DFT results

RbLiMgO2 in C2/m
functional: TASK
electron effective mass m*: 0.48 m_0

vanadium aluminum carbide MAX phase, -1.5% (11-20) biaxial strain
functional: r²SCAN
volume: 12 A^3/atom

WTiNb2C4 in Pmm2
functional: GGA-PBEsol
near-Fermi-level density of states (DOS, window half-width ≈ 0.2 eV): 0.564 states/eV per atom

Pt2PdAl in Fmmm
functional: WC
near-Fermi-level density of states (DOS, window half-width ≈ 0.4 eV): 0.558 states/eV per atom

VGa in Cmcm, -0.75% (001) biaxial strain
functional: HSE
lowest optical phonon frequency at Γ (imaginary shown as negative): -80.58 cm⁻¹

BaCaPbBi in Pmmm
functional: MS-B86bl
near-Fermi-level density of states (DOS, window half-width ≈ 0.2 eV): 0.519 states/eV per atom
mean Fermi speed: 7.582 10⁵ m/s

KTO (KTaO3) in Cmmm
functional: HSE
volume: 13 A^3/atom
expt.: KTaO3 (Pm-3m): volume 12.69 Å³/atom (298 K, diffraction)

CaYCuS3 in C2/m
functional: SevenNet-l3i5 (machine-learned potential)
volume: 21 A^3/atom